* Cd₃Mg₂STe₄ (R3m): PET-MAD-S 1.6 (machine-learned potential) volume 32 Å³ per atom
* FeUSi (Pnma): PBEsol volume 15 Å³ per atom [experimental value: volume = 16.23 Å³/atom (diffraction)]
* Al₃GaCo₄ (Pmmm): PBEsol volume 11 Å³ per atom
* LuYCsBr₇ (Amm2): HSE06 volume 36 Å³ per atom
* BaZnCl4 (Pbcn): PET-OMat-S+D3(BJ) (machine-learned potential) volume 28 Å³ per atom [experimental value: volume = 28.37 Å³/atom (diffraction)]
* Al₂RhRu₂Ti (P4mm): r2SCAN volume 14 Å³ per atom
* In₄Pd₈Ti₆ZrHfSb₄ (C2): HSE06 volume 20 Å³ per atom
* GaZn₄ (C2/m): HSE06 volume 16 Å³ per atom
* Ge₄C (R3̄m): r2SCAN volume 18 Å³ per atom
* NaClF2 (R-3m): PET-MAD-S 1.6+D3(BJ) (machine-learned potential) volume 17 Å³ per atom
* CdAs₂ (P4₁2₁2): HSE06 volume 28 Å³ per atom
* Ti3Pt2NiSi3 (P3m1): PBEsol volume 16 Å³ per atom
* Zn₂STe (I4̄2d): PET-MAD-S 1.6+D3(BJ) (machine-learned potential) volume 23 Å³ per atom
* GaZn₂PN₄ (I4̄): r2SCAN volume 11 Å³ per atom
* Ga₈As₅N₃ (I4/mmm): PET-OMat-S (machine-learned potential) volume 16 Å³ per atom
* BaSrRu2Te2O12 (C2): HSE06 volume 15 Å³ per atom
* GaAl₅S₆ (Cm): rev-vdW-DF2 volume 22 Å³ per atom
* Nb5Mo4 (P-3m1): PBEsol volume 16 Å³ per atom
* AlTl₂AgCa (F222): r2SCAN volume 25 Å³ per atom
* Mo₄W₄V₃NbTa₄ (Amm2): r2SCAN volume 16 Å³ per atom
* Ga₃In₂AsSb₄ (Imm2): PBEsol volume 30 Å³ per atom
* Cd₂AgCu₃Ge₂Se₄Te₄ (P1): PBEsol volume 26 Å³ per atom
* CoPt3Ni2 (C2/m): PBEsol volume 13 Å³ per atom
* SrOs2O6 (P-31m): SevenNet-l3i5 (machine-learned potential) volume 14 Å³ per atom
* Sn₄Pb₄S₄Te₃Se (Cm): PET-OMat-S (machine-learned potential) (remark: doubtful: the cells may differ in a second way, such as a distortion that only some of them made, so their differences needn't come from the stated change) volume 30 Å³ per atom
* Al₃Co₃NbTa₂Li₃ (Imm2): r2SCAN volume 13 Å³ per atom
* AgScSrSeTe₂ (Cmcm): r2SCAN+D3(BJ)-ATM volume 27 Å³ per atom
* ZrAgZn2 (Cmcm): r2SCAN volume 17 Å³ per atom
* Al₅Cu₂NiIr₂ (Amm2): PBEsol volume 13 Å³ per atom
* Cd₅STe₄ (Cm): PBEsol volume 32 Å³ per atom
* SrCa5Zn4 (P4/mmm): PBEsol volume 28 Å³ per atom
* Al₄RhCoIr (Amm2): OFR2 volume 14 Å³ per atom